First-principles data

LDA run on marokite (CaMn2O4) finished: m_spin(Mn) = 2.85 μ_B [observed: ordered moment = 3.6 μB (orthorhombic, for Mn, 4.2 K)]
r2SCAN+rVV10 run on MnGa4 (space group Im-3m) finished: m_spin(Mn) = 1.85 μ_B [observed: ordered moment = 0.8 μB (for Mn, at 1.5 K, by neutron powder diffraction, on a polycrystal)]
vdW-DF2 run on Mn2ZnAs2 (space group P-3m1, no. 164) (remark: it relaxed far from the starting structure) finished: m_spin(Mn) = 3.15 μ_B
r2SCANh run on BaMn2P2 (space group I4/mmm, no. 139) finished: m_spin(Mn) = 4.00 μ_B [observed: ordered moment = 4.2 μB (ThCr2Si2-type tetragonal, powder, for Mn, neutron diffraction)]
r2SCAN+D4 run on SrMn2As2 (space group P-3m1) finished: m_spin(Mn) = 4.10 μ_B [observed: ordered moment = 3.6 μB (trigonal CaAl2Si2-type, for Mn, neutron diffraction)]
HSE06+D3 run on pyrite-type manganese diselenide (remark: D3 may have made this false) finished: m_spin(Mn) = 4.42 μ_B [observed: ordered moment = 5 μB (cubic, for Mn, 4.2 K)]
revPBE+D3 run on vuorelainenite (MnV2O4) (remark: D3 may have made this false) finished: m_spin(Mn) = 3.66 μ_B, m_spin(V) = 1.37 μ_B [observed: ordered moment = 4.2 μB (for Mn, roughly, at 5 K, by neutron diffraction, on a powder), ordered moment = 1.3 μB (for V, roughly, at 5 K, by neutron diffraction, on a powder)]
PBE run on FeB-type manganese monoboride (space group Pnma, no. 62) finished: m_spin(Mn) = 1.81 μ_B
BEEF-vdW run on Mn3Sn (space group P63/mmc, no. 194) finished: m_spin(Mn) = 3.29 μ_B [observed: ordered moment = 2.54 μB (single crystal, for Mn, single-crystal neutron diffraction at 300 K)]
B3LYP run on Mn4Nb2O9 (space group P-3c1, no. 165) finished: m_spin(Mn) = 4.21 μ_B [observed: ordered moment = 5 μB (for Mn, approximate, neutron diffraction)]
SCAN run on Sm2Mn3Sb4S12 (space group C2/m, no. 12) (remark: 4f moments left out) finished: m_spin(Mn) = 4.25 μ_B
AM05 run on rutile manganese difluoride (space group P42/mnm, no. 136) finished: m_spin(Mn) = 4.14 μ_B [observed: ordered moment = 5 μB (rutile, for Mn)]
r2SCAN+rVV10 run on Mn5Si3O12 (space group Ia-3d) finished: m_spin(Mn) = 4.36 μ_B
HSE06 run on L21 Ru2MnGe finished: m_spin(Mn) = 3.78 μ_B [observed: ordered moment = 3.8 μB (for Mn, neutron diffraction)]
OFR2 run on α-MnS (space group Fm-3m) finished: m_spin(Mn) = 4.12 μ_B [observed: ordered moment = 5 μB (α, for Mn, 4.2 K)]
MS2 run on LuMnO3 (space group P63cm) finished: m_spin(Mn) = 3.08 μ_B [observed: ordered moment = 3.7 μB (hexagonal YMnO3 type, for Mn, neutron diffraction)]